DFT results

[r2SCAN] rock-salt IRb, pressure: 0.5 GPa: atomic volume = 48.7 A^3/atom; vs experiment: IRb (Fm-3m) at ambient pressure: volume = 49.47 Å³/atom (diffraction)
[GFN1-xTB (tight binding)] willemite-II N4Si3, (001) biaxial strain, ε = +1%: atomic volume = 10.5 A^3/atom; vs experiment: unstrained N4Si3 (P63/m): volume = 10.39 Å³/atom (200 K, diffraction)
[rVV10] rock-salt ZrN (space group Fm-3m): atomic volume = 12.4 A^3/atom; vs experiment: volume = 11.99 Å³/atom (diffraction)
[PBEsol] tetragonal Bi2GeTe4 (space group I-4m2): atomic volume = 32.3 A^3/atom; vs experiment: Bi2GeTe4 (R-3m): volume = 29.61 Å³/atom (diffraction)
[PBE+U] triclinic MnNaO2 (space group P-1): atomic volume = 11.4 A^3/atom; vs experiment: MnNaO2 (C2/m): volume = 10.70 Å³/atom (diffraction)
[PBEsol] Zn3SeTe2 (space group Imm2): atomic volume = 26.0 A^3/atom
[GFN1-xTB (tight binding)] tetragonal AlGa2InP4 (space group P-4m2): atomic volume = 22.9 A^3/atom
[r2SCAN] cubic Ta (space group Fm-3m): atomic volume = 18.7 A^3/atom; vs experiment: Ta (P-421m): volume = 18.34 Å³/atom (diffraction)